BEEF-vdW run on Pb4SnSSe4 (R3m) finished: calculated minimum direct energy gap = 0.472 eV
TASK run on orthorhombic CaO2 (calcium peroxide) (Cmcm, No. 63), (001) plane strained biaxially by +1.5% finished: calculated minimum direct energy gap = 4.466 eV
HSE06 run on Ca2WO5 (C2) finished: calculated minimum direct energy gap = 5.249 eV
LDA run on rhombohedral CsLaO2 (R-3m, No. 166) finished: calculated minimum direct energy gap = 2.420 eV
PBEsol run on ZnCd2Se3 (P3m1), -3% uniaxial strain along [0001], other dimensions held finished: calculated minimum direct energy gap = 0.664 eV [lab value: unstrained ZnCd2Se3 (alloy, P63mc): band gap 1.99 eV (295 K, photoluminescence)]
HSE12+SOC run on rhombohedral ordered In0.6Al0.4P0.6Sb0.4 (R3m, No. 160), [11-20]–[0001] shear strain: +0.75% finished: calculated minimum direct energy gap = 0.215 eV, E_strain = 0.145 meV atom⁻¹, tangential stress = 0.232 GPa
SCAN0 run on tetragonal ordered In0.4Ga0.4Al0.2P (I-4m2, No. 119), same cell size and shape as In2Ga2AlAs5 finished: calculated minimum direct energy gap = 2.246 eV
r²SCAN0+SOC run on tetragonal HfTiN2O (I4mm, No. 107) finished: calculated minimum direct energy gap = 3.466 eV